Computed values

NaS in Fm-3m was studied in PET-OMat-S (machine-learned potential), where its structural energy difference relative to the P63/mmc form equals 507.0 meV per atom.
Within DFT-PBEsol, WMo3N4 in Fmm2, No. 42 (-0.8% uniaxial strain along [010]) is found to have a N(E) within ~0.2 eV of E_F of 0.545 states/eV per atom, a ΔE vs. the undeformed cell of 1.128 meV per atom and a uniaxial stress (tension positive) of -4.532 GPa.
CuFeOS in Pm, No. 6 was studied in DFT-PBEsol, where its N(E) within ~0.4 eV of E_F equals 0.522 states/eV per atom and its maximum spin magnetic moment on a single atom equals 3.228 Bohr magnetons.
Within PBE+U, Eu2ZnGe3 in P-3m1, No. 164 is found to have an E_form of -0.54 eV/atom.
Mg5ZnO6 in P31m, No. 157 (at 5 GPa) was studied in DFT-PBEsol, where its a equals 5.650 Å, its unit cell dimension c equals 4.945 Å, its calculated density equals 3.437 g/cm3, its average distance from each atom to its closest neighbor equals 1.946 Å, its distance from zinc to the closest atom in its first coordination shell equals 1.961 Å and its maximum distance from Zn to its first-shell neighbors equals 1.981 Å.
Within rev-vdW-DF2, Janus SnSSe in P3m1 is found to have a volume per atom of 25.0 Å3/atom.
Ni2PtCuAl2 in P-4m2, No. 115 (at 5 GPa) was studied in DFT-PBEsol, where its N(E) within ~0.2 eV of E_F equals 0.600 states/eV per atom.
Within DFT-PBEsol, titanium orthosilicate in F-43m, No. 216 (at 6 GPa) is found to have an a of 7.785 Å, a calculated density of 1.970 g/cm3, an average distance from each atom to its closest neighbor of 1.630 Å, a distance from titanium to the closest atom in its first coordination shell of 1.768 Å, a maximum distance from Ti to its first-shell neighbors of 1.768 Å and a volume change of -4.593 %.
Measurements on WO2 (P21/c) find a volume of 11.09 Å³/atom (diffraction). tungsten dioxide in P6_3/mmc, No. 194 was studied in rVV10, where its volume per atom equals 11.7 Å3/atom.
HfNb3Si4 in Pmmm was studied in DFT-PBE (remark: doubtful: it includes the strain energy of another functional's geometry), where its E_form equals -0.36 eV/atom.
Within DFT-PBEsol, MgZn3Se2Te2 in P3m1, No. 156 (on the lattice of MgCd3Se2Te2) is found to have a theoretical E_gap of 0.22 eV.
PdCu5 in C2/m, No. 12 (+0.8% biaxial strain in the (010) plane) was studied in PET-OMAD-S (machine-learned potential), where its ΔE vs. the undeformed cell equals 1.151 meV per atom and its average in-plane stress (σ_xx + σ_yy)/2 (tensile > 0) equals 1.919 GPa.
MgSiO3 in C2/m (+3% biaxial strain in the (001) plane) was studied in DFT-PBE, where its effective mass of electrons equals 0.43 m0.
WCrSiN in Pmm2, No. 25 was studied in revPBE, where its magnetization M equals 0.28 Bohr magnetons per atom.
BaFeHfO4 in I4mm was studied in DFT (LDA) (remark: doubtful: it includes the strain energy of another functional's geometry), where its E_form equals -2.83 eV/atom.
Within DFT-PBEsol, YYbAl2O6 in P-3m1, No. 164 (+2.4% shear strain between [1-100] and [0001]) is found to have an effective mass of electrons of 0.39 m0.